With DFT (PBE), we obtain for Cu3AgPt (#8) a volume per atom of 14 Å^3/atom.
With DFT (r2SCAN), we obtain for kappa-Al2O3 (-2.4% (010) biaxial strain) a volume per atom of 9 Å^3/atom. Experiment gives unstrained Al2O3 (Pna21) a volume of 9.03 Å³/atom (diffraction).